First-principles data

## PbCdSSe (space group R3m), neutral Pb vacancy, 28-atom cell
HSE results
remark: doubtful
net magnetic moment of the simulation cell (spin only): 2 μ_B

## cesium silver indium chloride double perovskite
GGA-PBEsol results
remark: doubtful
direction-averaged optical dielectric constant: 4.008

## hexagonal diamond Si (space group P63/mmc)
GGA-PBEsol results
V/N: 20.1 Å³/atom
lab value: Si (Fd-3m): volume 20.02 Å³/atom (298 K, diffraction)

## Na2TaNbO6 (space group Fm-3m)
GGA-PBE results
remark: doubtful
CBM effective mass: 0.41 m0

## α-quartz silica(0001) surface, 7.3 Å thick film
HSE06@PBE results
VBM depth below vacuum: 9.87 eV
lab value: SiO2 (amorphous): ionisation energy 9.4 eV

## InAl2P3, (010) film, about 12 Å thick ({110} on the underlying cubic axes)
RPBE results
VBM depth below vacuum: 5.64 eV

## WSSe (space group Pm), neutral W vacancy (site 2 of 4), 24-atom cell
PBE+D3(BJ) results
computed gap between the highest occupied and lowest unoccupied levels: 0.000 eV

## Ga3Bi3Al2O12 (space group R3)
GGA-PBE results
V/N: 13.5 Å³/atom

## BiSbSe2Te, sheet
optB86b-vdW results
computed electronic band gap: 0.82 eV

## CoNiBr4 (space group C2/m), sheet, thickness 1 layer
rev-vdW-DF2 results
avg. NN distance rNN: 2.541 Å
out-of-plane distance between the outermost atoms: 2.861 Å
lattice parameter a: 3.645 Å
b: 6.386 Å

## ordered Sn0.5Si0.5O2(0 1 0) surface (space group Cmmm), 13.0 Å thick film
HSE06@PBE results
computed Eg (direct): 3.165 eV

## La3AgGeS7 (space group P63), neutral lanthanum-site vacancy, 24-atom supercell, referenced to the pure elements
revPBE+D3(BJ) results
defect formation energy: 8.91 eV

## Sr2TiRuO6 (space group P4/mmm)
GGA-PBE results
density of states within about 0.4 eV of the Fermi energy: 0.354 states/eV per atom
spin polarization P close to the Fermi level: -3.06 %
maximum site-projected spin moment: 0.122 μ_B

## In2GaAlO6(11-20) surface (space group R-3), 10.5 Å thick film
HSE06@PBE results
EA: 4.87 eV

## manganese telluride (space group P63/mmc)
LDA results
V/N: 17.3 Å³/atom
lab value: MnTe (Fm-3m): volume 26.73 Å³/atom (diffraction)

## In2AlSb2As (space group P3m1), (11-20) surface, 6.6 Å film
GGA-PBEsol results
surface energy per unit area: 0.54 J m-2

## MgCuSn(1 1 0) surface (space group F-43m), 8.8 Å thick film
GGA-PBE results
avg. NN distance rNN: 2.666 Å
slab thickness d between the centres of the outermost atoms: 6.801 Å
smallest interatomic separation: 2.624 Å

## CdI2-type hafnium diselenide, antimony incorporated on the selenium sublattice, sublattice concentration 1/18
HSE03 results
net magnetic moment of the simulation cell (spin only): 1 μ_B
maximum site-projected spin moment: 0.264 μ_B

## bismuth telluride, sheet
WC results
VBM depth below vacuum: 5.39 eV

## ordered InP0.2As0.8 (space group Cm), germanium incorporated on the arsenic sublattice (site 1 of 4), sublattice concentration 1/12
LDA results
computed gap between the highest occupied and lowest unoccupied levels: 0.000 eV

## Cu (space group I4/mmm), neutral Cu vacancy, under -0.8% of biaxial strain in the (001) plane, 27-atom cell, from the pure elements
LDA results
remark: doubtful: it includes the strain energy of another functional's geometry
defect formation energy: 1.58 eV
lab value: Cu (Fm-3m): vacancy formation energy 1.28 eV (monovacancy)

## FeNiAs4(11-20) surface (space group R-3m), 8.2 Å thick film
LDA results
remark: doubtful: it includes the strain energy of another functional's geometry
surface energy per unit area: 0.94 J m-2

## NbWS4 (space group Cm), sheet, thickness of 2 layers
r²SCAN+rVV10 results
vacuum work function: 6.12 eV

## LiZn3 (space group P63/mmc), (0001) surface, 8.6 Å film
PBEsol+D3(BJ) results
computed electronic band gap: 0.00 eV

## CdHgZnS3 (space group P3m1), neutral zinc-site vacancy, 24-atom supercell, referenced to the pure elements
PBE+D3 results
defect formation energy: 3.70 eV

## PtSn4(0 0 1) surface (space group Ccce), 9.6 Å thick film
PW91 results
computed electronic band gap: 0.00 eV
lab value: bulk PtSn4 (orthorhombic PtSn4 type, Ccce): band gap 0 eV (metallic, no gap)

## Sb2AsClBr2 (space group Pmn21), sheet, thickness of 2 layers
HSE06@PBE results
remark: doubtful: the cells may differ in a second way, such as a distortion that only some of them made, so their differences needn't come from the stated change
VBM depth below vacuum: 5.76 eV

## rock-salt lead telluride(0 0 1) surface, 6.4 Å thick film
HSE06@PBE results
VBM depth below vacuum: 4.60 eV
lab value: PbTe (Fm-3m): ionisation energy 4.9 eV (photoemission threshold)

## Ga4AlP2As3(11-20) surface (space group R3m), 7.8 Å thick film
LDA results
avg. NN distance rNN: 2.365 Å
slab thickness d between the centres of the outermost atoms: 6.527 Å
smallest interatomic separation: 2.302 Å

## IrO2 (space group P42/mnm), (100) surface, 4.5 Å film
GGA-PBEsol results
vacuum work function: 5.96 eV

## rock-salt lithium iodide(1 1 0) surface, 8.5 Å thick film
PBEsol+D3 results
VBM depth below vacuum: 5.56 eV
lab value: LiI (Fm-3m): ionisation energy 7.3 eV (photoemission threshold)

## MnFe2Co2 (space group Imm2)
MEAM (force field) results
V/N: 11.6 Å³/atom